Calculated properties

compound & space group & system & functional & remark & result & observed \\
\hline
Cu1 Ni1 & R$\bar{3}$m, rhombohedral & with the lattice vectors of PdNi & revTPSS & - & mean Fermi velocity 3.125 10⁵ m/s; largest spin moment on one atom 0.232 μB & - \\
CoCuAl & F-43m & - & DFT-PBEsol & - & mean Fermi velocity 2.712 10⁵ m/s; spin polarisation near the Fermi level -38.84 % & - \\
L12 Ni$_{3}$Ge & - & pressure: 6 GPa & AM05 & - & mean Fermi velocity 1.645 10⁵ m/s & - \\
As1 Br1 Sn2 & Amm2, orthorhombic & - & rev-vdW-DF2 & - & mean Fermi velocity 4.223 10⁵ m/s & - \\
Bi1 Ge1 Mg1 P1 & R3m, rhombohedral & under uniaxial strain of -1.6% in the [1$\bar{1}$00] direction & PBE+D3(BJ) & - & mean Fermi velocity 7.743 10⁵ m/s & - \\
hcp Ag & P63/mmc & -3% biaxial strain in the (0001) plane, other dimensions held & DFT-PBE & - & mean Fermi velocity 13.16 10⁵ m/s; mean in-plane stress, positive in tension -7.837 GPa & - \\
MnTe & P63/mmc & +0.5% biaxial strain in the (11-20) plane & DFT-PBEsol & - & mean Fermi velocity 3.265 10⁵ m/s; largest spin moment on one atom 3.598 μB; energy relative to the unstrained cell -0.017 meV/atom; mean in-plane stress, positive in tension 0.384 GPa & MnTe (P63/mmc): ordered moment = 4.62 μB (for Mn, at 2 K, by neutron diffraction, on a single crystal) \\
O3 Tc1 & Pm$\bar{3}$m, cubic & - & DFT-PBEsol & - & mean Fermi velocity 7.742 10⁵ m/s; shear modulus (Hill average) 122.7 GPa; Young's modulus (Hill average) 312.7 GPa; elastic constant C11 574.3 GPa; elastic constant C12 58.94 GPa; elastic constant C44 70.86 GPa & - \\
VC2 & P6/mmm & on the lattice of VB2 & DFT (r2SCAN) & doubtful & mean Fermi velocity 4.644 10⁵ m/s & - \\
B2 CeMg & - & - & DFT (LDA) & - & mean Fermi velocity 1.012 10⁵ m/s; largest spin moment on one atom 0.631 μB & ordered moment = 1.85 μB (CsCl type, for Ce, 4.2 K) \\
GaSn3 & Fm-3m & - & revPBE & doubtful & mean Fermi velocity 9.405 10⁵ m/s & - \\
Bi1 Sb1 Tl2 & P4/mmm, tetragonal & - & r²SCAN+D3(BJ) & doubtful & mean Fermi velocity 7.384 10⁵ m/s & - \\
Hf1 Mo1 N2 & P$\bar{3}$m1, trigonal & - & DFT-PBE & - & mean Fermi velocity 3.793 10⁵ m/s & - \\
AgCu2Sn & Fm-3m & +4.5% biaxial strain in the (111) plane & DFT (LDA) & doubtful & mean Fermi velocity 10.24 10⁵ m/s & - \\
layered LiNiO$_{2}$ & R$\bar{3}$m, rhombohedral & biaxially strained by +0.75% in the (0001) plane & DFT-PBE & - & mean Fermi velocity 1.531 10⁵ m/s; spin polarisation near the Fermi level 99.95 %; largest spin moment on one atom 0.767 μB; energy relative to the unstrained cell 0.843 meV/atom; mean in-plane stress, positive in tension 2.438 GPa & - \\
simple cubic Bi & - & - & DFT-PBEsol & doubtful & mean Fermi velocity 16.49 10⁵ m/s & - \\
Au1 Sn2 & Fm$\bar{3}$m, cubic & with the lattice vectors of AuGa$_{2}$ & PW91+SOC & doubtful & mean Fermi velocity 8.721 10⁵ m/s & - \\
SiGe & P63/mmc & on the lattice of SiSn & optB86b-vdW & doubtful & mean Fermi velocity 9.727 10⁵ m/s & - \\
alpha′-Ag$_{3}$In & Pm$\bar{3}$m, cubic & - & DFT-PBE & - & mean Fermi velocity 11.80 10⁵ m/s; shear modulus (Hill average) 20.60 GPa; Young's modulus (Hill average) 56.86 GPa; elastic constant C11 91.59 GPa; elastic constant C12 73.09 GPa; elastic constant C44 34.90 GPa & Ag3In (alloy, P63/mmc): Young's modulus = 82.3 GPa (303 K, nanoindentation) \\
B1 N2 Ni1 & P$\bar{6}$m2, hexagonal & - & DFT (LDA) & doubtful & mean Fermi velocity 3.625 10⁵ m/s & - \\
Cu3 Ge1 & P$\bar{6}$m2, hexagonal & - & RPBE & doubtful & mean Fermi velocity 9.012 10⁵ m/s & - \\
N1 Zr1 & P6$_{3}$/mmc, hexagonal & biaxially strained by -1% in the (11$\bar{2}$0) plane & WC & doubtful & mean Fermi velocity 4.672 10⁵ m/s & - \\
Ni3Fe & Fm-3m & - & DFT-PBEsol & - & mean Fermi velocity 2.549 10⁵ m/s; largest spin moment on one atom 2.774 μB; energy relative to the R-3m structure 41.09 meV/atom & Ni3Fe (phase not stated): ordered moment = 2.97 μB (for Fe, ordered alloy, order about 0.9 assumed, neutron diffraction) \\
Al1 Ni1 & R$\bar{3}$m, rhombohedral & - & DFT-PBE & doubtful & mean Fermi velocity 4.053 10⁵ m/s & - \\